DD-r2SCANH run on LuOI (P4/nmm) finished: computed minimum direct band gap = 5.305 eV
rSCAN run on NbTaWMo (Pmmm, No. 47) finished: formation enthalpy = -0.1 eV atom⁻¹
DFT-PBEsol run on BaSnO3 (R-3) finished: V/N = 16 Å³ per atom; vs measured: BaSnO3 (Pm-3m): volume 13.87 Å³/atom (diffraction)
MVS run on HfSeS (P3m1, No. 156) finished: computed band gap = 1.4 eV
DFT-PBEsol run on In2O3 (Pbcn), +1.5% uniaxial strain along [010], other dimensions held (remark: doubtful) finished: average electronic part of the relative permittivity = 5.557, mean long-wavelength refractive index = 2.357; vs measured: unstrained In2O3 (Ia-3): electronic permittivity 4.5; unstrained In2O3 (cubic, Tl2O3 type, Ia-3): refractive index 2.08 (at 589.3 nm)
PET-OMat-S (machine-learned potential) run on ScSi2 (scandium disilicide) (I4_1/amd, No. 141) finished: V/N = 17 Å³ per atom; vs measured: ScSi2 (P6/mmm): volume 15.02 Å³/atom (diffraction)
DFT-PBEsol run on Al2BAs3 (I-4m2) finished: V/N = 20 Å³ per atom
MACE-MPA-0 (machine-learned potential) run on Sc5SbP4 (Immm, No. 71) finished: VRH shear modulus G = 57.35 GPa, E_Hill = 141.6 GPa, ν_VRH = 0.235, polycrystalline longitudinal sound velocity = 6.521 km/s, polycrystalline shear wave velocity = 3.838 km/s, Debye characteristic temperature from elastic data = 466.0 K